Calculated properties

LDA gives K5AuPAs in #186 a calculated lowest direct bandgap of 0.586 eV.

rev-vdW-DF2 predicts that MoSeS (molybdenum sulfide selenide) in #164 ((0001) biaxial strain, ε = +1.6%) has a calculated lowest direct bandgap of 0.623 eV.

HSE06@PBE predicts that PbSiC2 in P3m1 has a calculated E_gap of 1.5 eV.

PBE predicts that ε-Ag3Sn (+1.5% equibiaxial strain in (001), other strain components zero) (remark: doubtful) has a strain energy per atom of 4.172 meV per atom.

MACE-MPA-0+D3(BJ) (machine-learned potential) gives spinel manganese gallate (ε_[110] = -1.5%, uniaxial) an average volume per atom of 11 Å^3/atom.

PBEsol gives W3ReO12 in #38 a crystallographic density Dx of 7.025 g/cm3, a ⟨dNN⟩ of 1.848 Å, a lattice parameter a of 5.353 Å, a lattice parameter b of 10.71 Å, a unit cell dimension c of 7.669 Å and an average distance from the Re site to its 5 nearest neighbors of 1.860 Å.

PBE gives InAl2N3 in Cm (-1.6% biaxial strain in the (100) plane) a calculated E_gap of 1.7 eV.

revPBE+D3 predicts that ice VIII (H2O) in I41/amd (-0.5% biaxial strain in the (001) plane) has an average volume per atom of 6 Å^3/atom. Measurements on unstrained H2O (I41/amd) find a volume of 6.20 Å³/atom (diffraction).

PBEsol gives a 2D form of GaSe (gallium selenide) (uniaxial ε = +0.5% along the shortest lattice translation) an electron affinity χ of 3.8 eV.

PBEsol predicts that NaAuBr2 in R-3m (on the lattice of AgAuBr2) has a me* of 0.23 m0.

PBEsol predicts that Cu3O4 in Fd-3m has a net spin moment of 0.3 μB/atom.

PBEsol predicts that CuZr2 in C2/m (-1.2% biaxial strain in the (010) plane) has a longest Cu bond length in the first coordination shell of 3.251 Å and a strain perpendicular to the (010) plane of 1.424 %.